Simulation summary

With optB88-vdW, we obtain for HfSSe (P2₁/m) a theoretical Eg of 0.8 eV.
With DFT-LDA, we obtain for a sheet of ordered Sn₀.₅Ge₀.₅Se (Pmc2₁) (3L) a theoretical Eg of 0.4 eV.
Calculations on a sheet of WMoTe4 (Cm) (4 layers) with HSE06 hybrid DFT yield a theoretical Eg of 1.3 eV.
Calculations on a (110) film of NaLaO2 (about 8 Å thick, with Lu for the outermost La) with HSE06@PBE yield a theoretical Eg of 3.5 eV.
With DFT (PBE), we obtain for ordered AlSb₀.₅As₀.₅ (P4̄m2) a theoretical Eg of 0.7 eV.
With rev-vdW-DF2, we obtain for Si (Ia-3) a theoretical Eg of 0.0 eV. As measured, it has a band gap of 0.03 eV (far-infrared transmission).
Calculations on the (101̄0) wurtzite magnesium telluride surface (slab thickness = 4.0 Å) with r2SCAN meta-GGA yield a theoretical Eg of 3.4 eV. When bulk MgTe (β, wurtzite, P63mc) is measured, the band gap is 3.49 eV (direct).
With optB88-vdW, we obtain for the (110) C11b tungsten disilicide surface (slab thickness = 9.0 Å) a theoretical Eg of 0.0 eV. Experiment gives WSi2 (hexagonal, P6222) a band gap of 0.4 eV (film, from temperature dependence of resistivity, resistivity versus temperature).
With r2SCAN meta-GGA, we obtain for the (110) surface of MnFe (Pm-3m) (3.9 Å film) a theoretical Eg of 0.0 eV.
With HSE06@PBE, we obtain for a (110) film of gallium nitride (GaN) (with a thickness of about 8 Å) a theoretical Eg of 2.9 eV.
With AM05, we obtain for the (100) TiSnO₄ surface (I4̄m2) (slab thickness = 7.8 Å) a theoretical Eg of 2.4 eV.
With DFT (PBEsol), we obtain for the (001) RuPt₄ surface (Immm) (slab thickness = 6.9 Å) a theoretical Eg of 0.0 eV.
Calculations on a sheet of NbMoO₄ with HSE06 hybrid DFT yield a theoretical Eg of 0.0 eV.
With PBE0@PBE, we obtain for a sheet of δ-gallium selenide (3L) a theoretical Eg of 2.6 eV. Measurements on GaSe (P63mc) find a band gap of 2.3 eV (film, 3 layers, 77 K, scanning tunnelling spectroscopy).
With HSE06@PBE, we obtain for the (10-10) surface of AgCl (P63mc) (14.6 Å film) a theoretical Eg of 2.8 eV. Experimentally, bulk AgCl (phase not stated) has a band gap of 3.3 eV (single crystal, 4.2 K, indirect).
Calculations on Nb₂WMo₂ (C2/m) with revPBE yield a theoretical Eg of 0.0 eV.
Calculations on the (10-10) surface of SnSiGe2 (P63mc) (3.6 Å film, hydrogen-capped) with DFT (PBEsol) yield a theoretical Eg of 1.2 eV.
With PBE+D3(BJ), we obtain for the (112̄0) ordered InAs₀.₅Sb₀.₅ surface (P3m1) (slab thickness = 8.9 Å) a theoretical Eg of 1.0 eV. Measurements on InAs0.5Sb0.5 (alloy, zinc blende, F-43m) find a band gap of 0.11 eV (film, 5 K, magneto-infrared transmission).
Calculations on the (11-20) surface of AlBN2 (R3m) (8.6 Å film) with HSE06@PBE yield a theoretical Eg of 3.8 eV.
Calculations on SiO2 (I-4) with DFT (PBE) yield a theoretical Eg of 5.6 eV. In the lab, SiO2 (phase not stated) shows a band gap of 9.0 eV (300 K).
Calculations on the (112̄0) ordered Ga₀.₅Al₀.₅Sb surface (R3m) (slab thickness = 4.3 Å) with PBE+D3(BJ) yield a theoretical Eg of 1.3 eV.
Calculations on the (100) matlockite-type barium hydride chloride surface (slab thickness = 8.7 Å) with HSE06@PBE yield a theoretical Eg of 4.6 eV.
Calculations on Li4C2S5O (P1) with r2SCAN meta-GGA yield a theoretical Eg of 2.0 eV.
With GW (G0W0@PBE), we obtain for carbon dioxide (CO₂) (P6₂22) a theoretical Eg of 9.1 eV.